Simulation summary

According to vdW-DF3-opt2, ordered In0.25Ga0.75As (Pmm2, no. 25) (-0.5% biaxial strain in the (010) plane) has a volume of 24.1 Å³/atom.
Experimentally, MnRh (Pm-3m) has a volume of 14.10 Å³/atom (diffraction). At the MACE-MPA-0 (machine-learned potential) level, intermetallic MnRh (Pm-3m, no. 221) shows a volume of 14.2 Å³/atom.
At the HSE06 level, NaLaTi2O6 (sodium lanthanum titanium oxide) (R3, no. 146) shows a volume of 11.5 Å³/atom.
According to PET-OMAD-S+D3(BJ) (machine-learned potential), CsCdSb (P63/mmc) has a volume of 36.7 Å³/atom.
At the PET-OMAD-S (machine-learned potential) level, HfGe2TiO8 (Cmm2) shows a volume of 10.4 Å³/atom.
In experiments on BaFeO3 (R3m) at ambient pressure, the volume is 13.08 Å³/atom (293 K, diffraction). At the HSE06 level, cubic BaFeO3 (Pm-3m, no. 221) (at 3 GPa) shows a volume of 12.0 Å³/atom.
At the AM05 level, Br2IK (R-3m, no. 166) shows a volume of 35.4 Å³/atom.
According to PBEsol, Cs4Cu3Ag (Pmm2) has a volume of 37.2 Å³/atom.